Task: estimate the DFT-HSE06 result for Mo4BSi(101) surface (space group P4/mcc) (5.5 Å film).
Answer: work function 4.17 eV

Q: What does DFT-r2SCAN give for a neutral Hf vacancy (next to 5 Hf, 5 Pd and 5 Si) in HfPdSi (space group P2_1/m) (36-atom cell)?
A: The density of states within about 0.4 eV of the Fermi level is 0.308 states/eV per atom.

Task: estimate the HSE06+D3(BJ) result for an isolated sheet of TiSn4S9Se (space group Cm) (2 layers) (remark: doubtful: differences from other cells or methods may come from unequal k-meshes, smearings or other settings).
Answer: computed smallest direct gap 1.545 eV

Measurements on CaMn2As2 (P-3m1) find a = 4.238, c = 7.033 Å (trigonal CaAl2Si2-type, 300 K, hexagonal setting, powder XRD Rietveld).
Q: What does DFT-r2SCAN give for CaMn2As2 (space group P-3m1)?
A: The lattice constant a is 4.225 Å and the lattice constant c is 6.968 Å.

Q: What does DFT-HSE06 give for neutral antisite Sn on the Au sublattice in AuCuNi3Sn2 (space group P1) (35-atom cell, from the pure elements) (remark: doubtful: it includes the strain energy of another functional's geometry)?
A: The formation energy is -0.61 eV.

Q: What does HISS give for the (001) surface of Au4Cu4Ge (space group I4/mmm) (7.5 Å film)?
A: The computed band gap is 0.00 eV.

Q: What does DFT-HSE06 give for the (010) surface of MgY3Ir2RhZn2 (space group Amm2) (6.2 Å film)?
A: The work function is 3.18 eV.

Task: estimate the MS-PBEl result for Ti7RhAl4C4 (space group P-3m1) (middle pair).
Answer: density of states within about 0.4 eV of the Fermi level 0.441 states/eV per atom

Task: estimate the DFT-HSE06 result for Co5Ni(10-10) surface (space group P-62m) (7.4 Å film) (remark: doubtful: the run may have ended in a false, metastable or unconverged electronic or spin state).
Answer: density of states within about 0.2 eV of the Fermi level 0.203 states/eV per atom, spin polarisation near the Fermi level 3.84 % and largest spin moment on one atom 2.173 μB

Task: estimate the WC result for MoPt2Ge3(010) surface (space group Pmc2_1) (9.3 Å film).
Answer: work function 4.34 eV

Q: What does DFT-HSE06 give for Ti2AgAl3 (space group P3m1)?
A: The density of states within about 0.4 eV of the Fermi level is 0.468 states/eV per atom.

Q: What does DFT-PBEsol give for Cu11Al(10-10) surface (space group P-62m) (11.4 Å film) (remark: doubtful)?
A: The density of states within about 0.2 eV of the Fermi level is 0.370 states/eV per atom.

Task: estimate the SOGGA result for neutral interstitial O in cubic spinel cupric chromite (28-atom cell).
Answer: density of states within about 0.4 eV of the Fermi level 0.505 states/eV per atom, spin polarisation near the Fermi level 97.95 %, net spin moment of the cell 20 μB and largest spin moment on one atom 2.644 μB

Task: estimate the DFT-r2SCAN result for the (11-20) surface of ZnIn4P4S (space group R3m) (8.2 Å film).
Answer: electron affinity 3.88 eV

Q: What does MACE-MPA-0 (machine-learned potential) give for Hf5TaFe4(110) surface (space group P4/mmm) (8.8 Å film)?
A: The surface energy is 1.88 J/m2.

Q: What does DFT-HSE06 give for a neutral Pt vacancy in TaPt2 (space group Immm) (27-atom cell, Ta-rich) (remark: doubtful: it includes the strain energy of another functional's geometry)?
A: The formation energy is 1.50 eV.

Q: What does DFT-PBEsol give for MgCd4Se2Te3 (space group Cm)?
A: The lowest optical phonon at the zone centre (negative if imaginary) is 32.85 cm⁻¹.

Task: estimate the DFT-r2SCAN result for BaBi3(311) surface (space group Pm-3m) (7.6 Å film).
Answer: surface energy 0.33 J/m2

Task: estimate the DFT-PBEsol result for Rh3Cu4 (space group I4/mmm).
Answer: computed band gap 0.00 eV

Task: estimate the DFT-r2SCAN result for neutral antisite Te on the Bi sublattice (6-fold site) in Bi2Te2S (space group P-1) (30-atom cell, from the pure elements) (remark: doubtful: it includes the strain energy of another functional's geometry).
Answer: formation energy 0.80 eV

Task: estimate the DFT-PBEsol result for RuRh4 (space group R-3m).
Answer: volume 13.5 Å³/atom

Q: What does DFT-PBEsol give for Fe7Ir (space group P4/mmm)?
A: The density of states within about 0.4 eV of the Fermi level is 0.889 states/eV per atom, the spin polarisation near the Fermi level is 19.64 % and the largest spin moment on one atom is 2.520 μB.

Q: What does DFT-r2SCAN give for the (110) surface of Sr3Ca4Zn (space group P4/mmm) (8.2 Å film)?
A: The surface energy is 0.44 J/m2.

Task: estimate the DFT-r2SCAN result for neutral antisite W on the Te sublattice (site 3 of 4) in Nb2WSe2Te4 (space group P3m1) (36-atom cell, from the pure elements) (remark: doubtful: it includes the strain energy of another functional's geometry).
Answer: formation energy 3.37 eV